DFT results

Within r²SCAN, SnCu4 in P4/nbm is found to have a volume of 14.7 Å³ per atom. ZnPbSeTe in P2/m was studied in GGA-PBEsol, where its volume equals 25.4 Å³ per atom. Within SevenNet-0 (machine-learned potential), Al2Ga2Sb3P in Pm is found to have a volume of 27.5 Å³ per atom. Sn2HfS6 in P-31m was studied in HSE06+D3, where its volume equals 23.5 Å³ per atom. Within GGA-PBEsol, Ni5CoV2 in I4/mmm is found to have a volume of 10.7 Å³ per atom. YScGe4 in P2/c was studied in r²SCAN, where its volume equals 20.7 Å³ per atom. W4S4TeSe3 in Cm was studied in rev-vdW-DF2, where its volume equals 19.8 Å³ per atom. Within EAM (force field), Pd5CuAg4 in Amm2 is found to have a volume of 15.3 Å³ per atom. Be4SiGe3P2Sb2As4 in P1 was studied in MACE-MPA-0 (machine-learned potential), where its volume equals 20.5 Å³ per atom. Cu4Sc2Lu2O4SeS3 in I4mm was studied in SevenNet-0 (machine-learned potential), where its volume equals 14.5 Å³ per atom. Within r²SCAN, Cu2GeTe3 (copper germanium telluride) in Cmc21 is found to have a volume of 26.8 Å³ per atom. B1 hafnium(III) nitride was studied in r²SCAN+D3(BJ), where its volume equals 11.5 Å³ per atom. Experimentally, HfN (Fm-3m) has a volume of 11.53 Å³/atom (diffraction). Within PET-OMAD-S (machine-learned potential), Nb2TiZr3Sc2C8 in C2/m is found to have a volume of 11.7 Å³ per atom. Ni4SrP2 in Cmmm was studied in GGA-PBEsol, where its volume equals 14.5 Å³ per atom. Within AM05, NaO in C2/m is found to have a volume of 14.1 Å³ per atom. Measurements on NaO (P-62m) find a volume of 12.40 Å³/atom (diffraction). Cu6Ni5Rh in P2/m was studied in SevenNet-l3i5 (machine-learned potential), where its volume equals 11.6 Å³ per atom. Au7Pd4 in P-1 was studied in SevenNet-l3i5 (machine-learned potential), where its volume equals 17.1 Å³ per atom. Within HSE, IrCo5Nb2 in I4/mmm is found to have a volume of 12.2 Å³ per atom. AuAg2RbSe2 in C2/m was studied in GGA-PBEsol, where its volume equals 29.2 Å³ per atom. AlCuPtTi in F-43m was studied in PET-OMat-S (machine-learned potential), where its volume equals 14.6 Å³ per atom. Within GGA-PBEsol, Ga4Cu2P2SeS3 in C2 is found to have a volume of 19.4 Å³ per atom. Within EAM (force field), Co5Fe in P4/mmm is found to have a volume of 11.2 Å³ per atom. Within MEAM (force field), Al3Co2 in P-3m1 is found to have a volume of 13.6 Å³ per atom. La8As5S3 in R-3m was studied in GGA-PBEsol, where its volume equals 27.0 Å³ per atom.